Calculated properties

Within HSE, SrSiHF₇ [P1] is found to have a theoretical minimum direct band gap of 9.38 eV.
Within PBEsol, from the optical spectrum, Li2Y3O5 [C2/m] (wavelength: 633, thickness: 200) is found to have a Drude plasma energy ħω_p of 3.15 eV.
KOs₂O₆ [Fm3̄m] was studied in GGA-PBEsol, where its theoretical band gap equals 0.00 eV. Experiment gives KOs2O6 (Fd-3m) a band gap of 0 eV (a metal, no gap).
Within r2SCAN+rVV10, K₂CuGaP₂ [Pnma] is found to have a net magnetic moment μ of 0.00 Bohr magnetons per atom.
Within HSE, AcAs [Fm3̄m] is found to have a theoretical minimum direct band gap of 0.70 eV.
Within phonons alone in PBEsol, at 300 K, Ac4Sb3Br [Pm-3m] is found to have an electron mean free path λ (300 K) of 7.0 nm.
Within r²SCAN, BaMgSn₃ [I4mm] is found to have a net magnetic moment μ of 0.00 Bohr magnetons per atom.
ScOF [I4/mmm] was studied in HSE, where its volume equals 14.2 Å³ per atom. In experiments on ScOF (P21/c), the volume is 11.46 Å³/atom (diffraction).
Dy₂CuAs₂ [P6₃/mmc] was studied in r²SCAN, where its density ρ equals 8.61 g/cm³ and its density of states at the Fermi level equals 0.303 per eV per atom.
Within isotropic Eliashberg theory in PBEsol, Li₂RhIn [F4̄3m] is found to have a Tc (isotropic Migdal–Eliashberg) of 0.0 K.
Within phonons alone in PBEsol, at 300 K, MgCuGe [P4/nmm] is found to have an electron mean free path λ (300 K) of 15.0 nm.
PdGeO₃ [Pmma] was studied in r²SCAN, where its volume equals 13.0 Å³ per atom.
Within HSE, TlYSe₂ [R3m] is found to have a theoretical band gap of 1.57 eV.
Sc₂Rh₆C [Fm3̄m] was studied in isotropic Eliashberg theory in PBEsol, where its Tc (isotropic Migdal–Eliashberg) equals 0.0 K.
ScMo₂ [Fd3̄m] was studied in phonons alone in r2SCAN, at 300 K, where its electron mean free path λ (300 K) equals 3.6 nm.
Within r²SCAN, Ti₂Tc₃CoGe₂ [P4̄m2] is found to have a density ρ of 8.96 g/cm³, a decomposition energy ΔEd (compound minus competing phases) of 107 meV per atom, a cohesive energy Ec of 5.49 eV/atom and a density of states at the Fermi level of 0.67 per eV per atom.
Within r2SCAN+rVV10, CsCuCd₃S₄ [P3m1] is found to have a net magnetic moment μ of 0.00 Bohr magnetons per atom.
Within r2SCAN+D4, LiGaCl₄ [P2₁/c] is found to have a ΔEf of -1.65 eV/atom.
Within HSE, Cs₂In₂(Te₄O₁₀)(TeO₃)₂ [P1̄] is found to have an εs of 9.9.
Within r2SCAN+U, Fe₂OF₃ [Amm2] is found to have a largest atom-resolved magnetic moment of 3.93 Bohr magnetons, a Js of 0.17 T and an energy by which FM order is favored over the best competing order of -109 meV per magnetic atom.
SrMo₂P₂ [I4/mmm] was studied in r²SCAN, where its density ρ equals 5.75 g/cm³, its decomposition energy ΔEd (compound minus competing phases) equals 81 meV per atom, its cohesive energy Ec equals 4.69 eV/atom and its density of states at the Fermi level equals 0.53 per eV per atom.
Sc₃ZnO [Pm3̄m] was studied in r²SCAN, where its ΔEf equals -1.52 eV/atom.
UMoB₄ [P6/mmm] was studied in GGA-PBE, where its theoretical band gap equals 0.00 eV.
Ba5Te4I4Cl2 [P4/n] was studied in r2SCAN+rVV10, where its net magnetic moment μ equals 0.00 Bohr magnetons per atom.
Within r²SCAN, Al2Te3 [Cc] is found to have a ΔEf of -0.55 eV/atom. In experiments on Al2Te3 (phase not stated), the formation enthalpy is -319 kJ/mol.
TaNbO₄Cl₂ [P2₁/m] (ISPIN = 1) was studied in r2SCAN+rVV10, where its density ρ equals 4.69 g/cm³ and its cohesive energy Ec equals 6.24 eV/atom.
WO3N [I4mm] was studied in r2SCAN+D4, where its ΔEf equals -1.74 eV/atom.
chalcopyrite CdGeP2 [I-42d] was studied in r²SCAN, where its DOS effective mass of electrons mde equals 0.11 m₀, its smallest principal value of the conduction-band effective mass tensor equals 0.10 m₀, its maximum directional electron effective mass equals 0.12 m₀, its vertical energy gap from the conduction band edge to the next band up equals 0.41 eV, its m*_DOS,h equals 0.35 m₀ and its smallest principal effective mass of holes equals 0.22 m₀.
Within r²SCAN, FeIr₄Zn₃ [Im3̄m] is found to have a volume of 13.5 Å³ per atom.
Within r2SCAN+rVV10, NbO2F [P21] is found to have a volume of 14.4 Å³ per atom.
Within r2SCAN+U, K₃CoF₆ [Fm3̄m] is found to have a volume of 15.7 Å³ per atom.
PtCdPb [F-43m] was studied in linear response in r2SCAN, where its electron-phonon mass enhancement parameter λ at the r2SCAN level equals 0.36.